First-principles data

Crystal & Space group & Case & experiment & Theory & Remark & Volume [Å³ per atom] \\
\hline
θ-manganese mononitride & I4/mmm & under uniaxial strain of +3% in the [110] direction & - & HSE06 & - & 9.5 \\
Ni2GeSi & Pmc2_1 & - & - & LDA & - & 12.2 \\
Zr6RhSn & Pm-3 & - & - & r2SCAN+D3(BJ)+SOC & - & 20.7 \\
B2PN & P-4m2 & - & - & MACE-MPA-0 (machine-learned potential) & doubtful: it relaxed to a cell whose proportions differ from the given one's by over 8% & 8.8 \\
SnSiC & P-3m1 & - & - & HSE06 & - & 17.6 \\
SrAgIn & C2/m & - & - & PET-OMat-S (machine-learned potential) & - & 28.5 \\
LiNi2Si & Fm-3m & - & - & WC & - & 10.3 \\
La2YScO6 & R3 & - & - & r2SCAN+D3(BJ) & - & 15.0 \\
Ag2AsS3 & Imm2 & (100)-plane biaxial strain: -4.5% & - & TM & doubtful: it relaxed to a cell whose proportions differ from the given one's by over 8% & 20.5 \\
scheelite-type YVO4 & I41/a & - & YVO4 (I41/amd): volume = 13.28 Å³/atom (diffraction) & optPBE-vdW & - & 12.1 \\
Zr4Mo4Al3Ga & Amm2 & +2.4% biaxial strain in the (001) plane & - & PBEsol & - & 18.3 \\
SrCa3Rh & Pm-3m & - & - & PBEsol & - & 34.6 \\
FeRh3Al2 & P4/mmm & - & - & SevenNet-l3i5 (machine-learned potential) & - & 13.3 \\
Y3AlHf2N4 & Cm & - & - & HSE06+D3(BJ) & - & 14.9 \\
LaGaGe & P6/mmm & - & - & MACE-MPA-0 (machine-learned potential) & - & 24.1 \\
MgCu3B & P63/mmc & - & - & PET-OMAD-S (machine-learned potential) & - & 11.8 \\